Simulation summary

Calculations on InGaO3 (space group R-3, rhombohedral) with vdW-DF-C09 (remark: doubtful: it includes the strain energy of another functional's geometry) yield a formation energy of -1.88 eV atom⁻¹.

Calculations on BiSbTe3 (space group C2/m, monoclinic) with GLLB-SC yield a direction-averaged hole mass mh (harmonic mean) of 0.144 m_0. In the lab, BiSbTe3 (R-3m) shows a hole mass of 0.14 m_e (single crystal, cyclotron mass, p-type metallic sample, Shubnikov-de Haas oscillations).

With SevenNet-0 (machine-learned potential), we obtain for the (010) TaW6 surface (space group Fmmm, orthorhombic) (4.5 Å film) an E_surf of 2.88 J/m².

Calculations on a (11-20)-oriented film of ZrB2 (zirconium boride) (about 9 Å thick, with Nb for the outermost Zr) with DFT-LDA yield a vacuum work function of 5.05 eV.

With GGA-PBEsol, we obtain for the (100) surface of BaAl4 (space group I4/mmm) (13.6 Å film) a vacuum work function of 3.50 eV.

Calculations on the (001) B27-titanium monoboride surface (6.8 Å film) with GGA-PBEsol yield a vacuum work function of 3.70 eV.

With HSE06@PBE, we obtain for the (10-10) In3AlGa2N6 surface (space group P31m, trigonal) (5.1 Å film) an electron affinity (EA) of 4.48 eV.

With GGA-PBE, we obtain for a (0001) film of Ti3In (about 7 Å thick) a DOS near EF (about ±0.2 eV) of 2.225 states/eV per atom.

Calculations on Zn2Al3 (space group C2/m, monoclinic) with SevenNet-0 (machine-learned potential) yield a lowest zone-centre optic mode frequency (negative when imaginary) of 56.25 1/cm.

With optB88-vdW, we obtain for a sheet of tetragonal FeTe (space group P4/nmm) (1 layer) a total magnetic moment per atom of 0.96 μB per atom.

Calculations on MgMn6Ga3As3 (space group P-6m2, hexagonal) with GGA-PBE yield a total magnetic moment per atom of 0.98 μB per atom.

Calculations on a (010) film of YScInN3 (about 7 Å thick (on the ordered crystal's own axes), with Ga for the outermost Y) with WC yield an electron affinity (EA) of 4.27 eV.

Calculations on the (10-10) face of zincite (zinc(II) oxide) (5.7 Å film) with PBE0@PBE yield a calculated minimum direct band gap of 3.701 eV. As measured, bulk ZnO (P63mc) has a band gap of 3.4 eV.

With SevenNet-0 (machine-learned potential), we obtain for TiNbRh5Cu2Al5 (space group P4mm) an elastic stiffness c44 of 37.68 GPa, a maximum zone-centre phonon frequency ω_max of the modelled cell of 336.6 1/cm and a ΔE_mix vs. P4mm Ti2Rh5Cu2Al5 and P4mm Nb2Rh5Cu2Al5 of -0.904 meV atom⁻¹.

With GGA-PBE, we obtain for the (001) surface of Pd2TeS3 (space group P21) (12.4 Å film) a calculated band-gap energy of 0.00 eV.

Calculations on a substitutional zirconium impurity at the scandium site in ScAlN2 (space group P3m1, trigonal) (1 in 9) with GGA-PBE yield a calculated widest gap in the density of states around EF of 2.970 eV and a calculated electronic gap between occupied and empty levels of 0.000 eV.

Calculations on B substituting for Si (site 2 of 2) in coesite (SiO2) (space group C2/c) (1 in 8) with PBEsol+D3(BJ) (remark: doubtful: it includes the strain energy of another functional's geometry) yield an energy of substitution of 3.56 eV.

With GGA-PBEsol, we obtain for the (11-20) surface of CoCuSn (space group P63/mmc) (4.2 Å film) an avg. NN distance rNN of 2.581 Å, a distance between the top and bottom atomic planes of the slab of 2.676 Å and a shortest interatomic contact of 2.579 Å.

Calculations on the (100) Ga3AsSb2 surface (space group I-4m2, tetragonal) (4.2 Å film) with r2SCAN meta-GGA yield a calculated minimum direct band gap of 1.002 eV.

Calculations on the neutral palladium self-interstitial in fcc palladium (27-atom cell, from the pure elements) with GFN1-xTB (tight binding) yield a formation energy E_f of 3.56 eV.

With GGA-PBEsol, we obtain for a substitutional lead impurity at the gallium site in In3GaAs2Sb2 (space group P3m1, trigonal) (1 in 4) (remark: doubtful) a total spin magnetic moment of the cell of 0.485 Bohr magnetons and a largest atomic spin magnetic moment of 0.059 Bohr magnetons.

With MS2, we obtain for Hf3TaC4 (space group P-43m, cubic) (remark: doubtful: it includes the strain energy of another functional's geometry) a formation energy of -0.26 eV atom⁻¹.

Calculations on Ga4Te2SeS (space group Cm) with PBE+D3(BJ) yield a calculated minimum direct band gap of 0.546 eV.

With GGA-PBE, we obtain for a neutral N interstitial in TaNbN2 (space group Imm2) (32-atom cell, from the pure elements) a formation energy E_f of 4.22 eV.